First-principles data

crystal; symmetry; case; theory; remark; calculated smallest direct gap [eV]; experimental value
Ga3SbN4; No. 8; constrained to the Ga3AlN4 lattice; WC; -; 1.198; -
BaCaTi2O6; Pmm2; -; HSE; -; 4.188; -
Hf2SSe3; P3m1; -; GW (G0W0@PBE); -; 2.098; Hf2SSe3 (alloy, P-3m1): band gap = 1.35 eV (300 K, optical absorption edge)
Pb3SSe2; No. 12; (001) biaxial strain, ε_∥ = +3.6%, ε_⊥ = 0; r²SCAN; -; 0.836; -
rhombohedral BaTiO3; -; +3% (0001) biaxial strain; GW (G0W0@PBE); -; 4.562; unstrained BaTiO3 (tetragonal, P4mm): smallest direct gap = 3.13 eV (single crystal, 298 K, from k^2 extrapolation, optical absorption edge)
lithium bromide LiBr; No. 194; -1% (10-10) biaxial strain; PBE+SOC; -; 4.855; unstrained LiBr (NaCl structure, Fm-3m): band gap = 7.6 eV
ordered LiTa0.5Nb0.5O3; No. 146; -; GGA-PBE; -; 3.528; -
zinc vanadium oxide ZnV2O6; No. 5; uniaxially strained by +0.5% along [001]; GGA-PBEsol; -; 2.562; unstrained ZnV2O6 (C2/m): smallest direct gap = 2.6 eV (powder, diffuse reflectance)
ordered Mg0.75Zn0.25O; No. 65; -2% (001) biaxial strain; HSE06@PBE; -; 5.583; -
copper sulfide Cu2S; No. 224; -; GW (G0W0@PBE); -; 1.795; Cu2S (γ (chalcocite), P21/c): smallest direct gap = 1.7 eV (film, 300 K, transmission and reflection)
potassium bismuth zirconium oxide KBiZr2O6; No. 123; -; HSE06@PBE; -; 4.153; -
Mg2PBr; No. 160; -2% (11-20) biaxial strain; GW (G0W0@PBE); -; 1.245; -
C40 CrSi2; No. 180; -; HSE; -; 1.599; smallest direct gap = 0.67 eV (optical absorption)
Ga3P2As; No. 156; uniaxially strained by +0.75% along [0001]; HSE06@PBE; -; 2.263; -
HfGeO4; P4/nbm; -; GGA-PBEsol; -; 4.016; -
BiSb3S6; -; two-dimensional crystal; optB88-vdW; -; 1.285; -
ordered Sn0.5Ge0.5S0.25Se0.75; No. 6; -; GGA-PBE; -; 0.998; -
ordered MgSn0.5Si0.5N2; No. 82; uniaxially strained by -1.6% along [001]; HSE06@PBE; -; 3.557; -
lanthanum scandium indium oxide La2ScInO6; No. 14; +1.2% (001) biaxial strain; HSEsol; -; 5.969; -
Ge2Si3O10; C2; +1% biaxial strain in the (001) plane; GGA-PBEsol; -; 4.303; -
rutile GeO2; -; +1.2% (001) biaxial strain; GW (G0W0@PBE); -; 3.480; unstrained GeO2 (rutile, P42/mnm): band gap = 4.6 eV
lead titanium tin oxide Pb2TiSnO6; No. 123; -; PW91; -; 1.720; -
HfSnTe2Se2; No. 5; -; HSE; -; 1.036; -
ordered MoSSe0.5Te0.5; No. 156; -; PBE+rVV10L; -; 1.202; -
In4AlP5; R3m; -3% biaxial strain in the (0001) plane; GGA-PBE; -; 0.776; Al0.2In0.8P (P63mc): band gap = 1.8 eV (nanostructure, 300 K, broad cathodoluminescence peak assigned to the shell)
wurtzite GaN; No. 186; -; PBE0@PBE; -; 3.844; band gap = 3.4 eV (wurtzite, optical)
lead zinc sulfide PbZn4S5; No. 160; constrained to the PbZn4Se5 lattice; AM05; -; 1.008; -
yttrium scandium aluminum nitride YScAl2N4; No. 65; -; GGA-PBE; -; 0.837; -
Ca4CBr4; No. 139; -; GGA-PBEsol; doubtful: the gap is so narrow that the bands may be crossed or inverted; 0.176; -
GeBi2Te4; No. 166; -2% (0001) biaxial strain; HSE; -; 1.049; unstrained GeBi2Te4 (trigonal, R-3m): band gap = 0.19 eV
Au2O3; Fdd2; -; HSE06@PBE; -; 2.778; -
AlPS4; No. 23; -; DFT-LDA; doubtful: it relaxed to a cell whose proportions differ from the given one's by over 8%; 2.065; -